Computed values

| Compound | Symmetry | System | Functional | Atomic volume [Å3/atom] | expt. |
|---|---|---|---|---|---|
| Al2InPAs2 | Immm | - | PET-OMAD-S (machine-learned potential) | 18.7 | - |
| rutile SnO2 | P42/mnm | -1.2% biaxial strain in the (100) plane | r2SCAN0 | 11.7 | unstrained SnO2 (P42/mnm): volume 11.92 Å³/atom (diffraction) |
| CuIn2 | C2/c | - | HSE12 | 20.6 | - |
| AgAuLiLa | R3m | - | HSE | 22.8 | - |
| OsCuLa2Si6 | Amm2 | - | HSE | 17.9 | - |
| CaNaP | F-43m | - | r²SCAN | 25.8 | - |
| 1T-hafnium disulfide | - | biaxially strained by +1% in the (0001) plane | rev-vdW-DF2 | 22.6 | - |
| AlS (aluminum monosulfide) | Fmm2 | - | r2SCAN+rVV10 | 22.1 | - |